PBEsol gives NaCl-type sodium iodide a calculated bandgap energy of 3.59 eV. Experiment gives NaI (Fm-3m) a band gap of 5.8 eV.
mTASK gives NaGe3P3 in Pmc21 (on the r2SCAN structure) a calculated bandgap energy of 2.08 eV. In the lab, it shows an optical gap of 2.06 eV (at an unstated temperature, by diffuse reflectance).
r2SCAN+D4 gives PbHfO3 in Pbam a calculated bandgap energy of 3.21 eV. When it is measured, the band gap is 3.4 eV (perovskite, optical measurement).
BEEF-vdW predicts that hexagonal zinc(II) sulfide has a calculated bandgap energy of 2.13 eV. Experimentally, ZnS (P63mc) has a band gap of 3.91 eV (2H, 2 K, gap at Gamma).
HSE06 gives the thallium tantalum sulfide Tl₃TaS₄ in I4̄3m, No. 217 (on the r2SCAN+rVV10 structure) a calculated bandgap energy of 3.23 eV. Measurements on it find a band gap of 2.7 eV (optical absorption edge).
PBEsol with ACBN0's U's gives defect chalcopyrite zinc gallium sulfide (on the r2SCAN structure) a calculated bandgap energy of 3.40 eV.
PBE0 gives the barium aluminum selenide BaAl₄Se₇ in Pc, No. 7 (on the r2SCAN+rVV10 structure) a calculated bandgap energy of 4.02 eV.
CAM-B3LYP predicts that cadmium tetraphosphide (CdP₄) in P2₁/c, No. 14 (on the r2SCAN structure) has a calculated bandgap energy of 3.61 eV. In experiments on it, the band gap is 0.91 eV.
LDA predicts that As₂Br₃Cd₄ in Pa3̄, No. 205 has a calculated bandgap energy of 0.99 eV.
BLYP predicts that β-beryllium diiodide (remark: it relaxed far from the starting structure) has a calculated bandgap energy of 4.10 eV.
HSE06 predicts that the rubidium terbium selenide RbTbSe₂ in R3̄m, No. 166 (on the r2SCAN+rVV10 structure) (remark: 4f levels left out) has a calculated bandgap energy of 2.69 eV.
PBE+D3 gives Pb5(PO4)3Cl in P63/m a calculated bandgap energy of 3.36 eV.